Computed values

HfPtSe4 (P2/m) by PET-OMAD-S+D3(BJ) (machine-learned potential) -> lowest optical phonon frequency at Γ (imaginary shown as negative) -74.22 1/cm
L12 LaPb$_{3}$, (001) in-plane biaxial strain of -2% by DFT-r2SCAN -> density of states within about 0.2 eV of the Fermi energy 0.617 states/eV per atom, average of the two in-plane principal stresses (tension taken as positive) -1.042 GPa
InGaS2 (R3m) by DFT-PBE (remark: doubtful: it includes the strain energy of another functional's geometry) -> enthalpy of formation -0.55 eV atom⁻¹
thenardite (Na$_{2}$O$_{4}$S) (Fddd, No. 70) by SevenNet-l3i5 (machine-learned potential) -> enthalpy of formation -1.82 eV atom⁻¹; vs experiment: formation enthalpy = -1387.1 kJ/mol (orthorhombic, 298 K)
HfO2 (Pca21), +2% uniaxial strain along [100] by DFT-PBEsol -> average volume per atom 11.1 Å³/atom; vs experiment: unstrained HfO2 (P21/c): volume = 11.53 Å³/atom (diffraction)
CdI2-type HfSe$_{2}$ by DFT-HSE06 -> computed direct band gap 2.130 eV; vs experiment: smallest direct gap = 2.02 eV (1T, reflectivity)
L10 CuNi, (001) in-plane biaxial strain of -2.4% by DFT-PBE -> average volume per atom 11.1 Å³/atom
rock-salt BrNa (Fm$\bar{3}$m, No. 225) by r²SCAN+D3(BJ) -> computed VBM–CBM gap 5.08 eV; vs experiment: band gap = 7.5 eV (rock-salt, approximate)
ClP$_{2}$SrTa (Ima2, No. 46), (001) in-plane biaxial strain of +2.4% by DFT-PBEsol -> maximum first-shell Sr–neighbour separation r$_{max}$ 3.661 Å, out-of-plane strain normal to (001) -3.338 %
Al$_{4}$C$_{2}$Ge (R3m, No. 160) by rev-vdW-DF2 -> cell parameter a 3.224 Å, c lattice constant 33.90 Å, theoretical density 3.341 g cm⁻³, mean distance to the closest neighbouring atom 2.135 Å
Pb$_{3}$S$_{2}$Se (P$\bar{3}$m1, No. 164) by MACE-MPA-0 (machine-learned potential) -> average volume per atom 28.3 Å³/atom
cubic MoO$_{3}$Pb by DFT-r2SCAN -> average volume per atom 12.8 Å³/atom
BaO$_{6}$SrTi$_{2}$ (Pm, No. 6), +0.75% strain applied along the [010] axis by DFT-PBEsol -> average volume per atom 12.3 Å³/atom
C$_{2}$N$_{3}$Ti$_{5}$ (I4/mmm, No. 139), -1.5% strain applied along the [001] axis by DFT-PBE -> density of states within about 0.2 eV of the Fermi energy 0.350 states/eV per atom, E$_{strain}$ 3.802 meV/atom, σ (uniaxial, tension positive) -8.280 GPa
MnP-type NiSi (Pnma), +3% biaxial strain in the (001) plane, other dimensions held by PET-OMat-S (machine-learned potential) (remark: without LO-TO splitting) -> maximum zone-center phonon frequency (no LO-TO splitting) 372 1/cm; vs experiment: NiSi (Pnma): highest zone-centre phonon = 398 cm⁻¹ (film, Raman scattering at room temperature)
PbFe2HfO6 (P4/mmm), at 6 GPa by MACE-MPA-0 (machine-learned potential) -> average volume per atom 11.3 Å³/atom